{"formula": "ordered Sn0.25Ge0.25Si0.5O2", "sg": "Immm", "xc": "LAK", "volume [Å³/atom]": 9.3}
{"formula": "Ta5NbN6", "sg": "Pmm2", "xc": "LDA", "density of states within about 0.4 eV of the Fermi level [states/eV per atom]": 0.087}
{"formula": "ScInN2", "sg": "P4/nmm", "xc": "PBE", "remark": "doubtful", "static dielectric constant": 54.7}
{"formula": "rock-salt RbF", "sg": "Fm-3m", "case": "-3% biaxial strain in the (110) plane, other dimensions held", "xc": "PBE", "electron effective mass [m_e]": 0.47}
{"formula": "Na4Ag4SeSTe2", "sg": "I4mm", "case": "+1.2% biaxial strain in the (001) plane", "xc": "PBEsol", "energy relative to the unstrained cell [meV/atom]": 0.919, "mean in-plane stress, positive in tension [GPa]": 0.623}
{"formula": "PdNiSi2", "sg": "Pmn21", "case": "[001] axis strained uniaxially by +1%", "xc": "LDA", "longest distance from Si to its first shell of neighbours [Å]": 2.683, "mean transverse strain [%]": -0.355}
{"formula": "delafossite CuInO2", "sg": "R-3m", "case": "biaxially strained by -1% in the (10-10) plane", "xc": "PBEsol", "volume [Å³/atom]": 13.6, "experimental value": "unstrained CuInO2 (R-3m): volume 13.60 Å³/atom (diffraction)"}
{"formula": "Zr5Al2C3", "sg": "R-3m", "xc": "PBEsol", "density of states within about 0.2 eV of the Fermi level [states/eV per atom]": 0.311}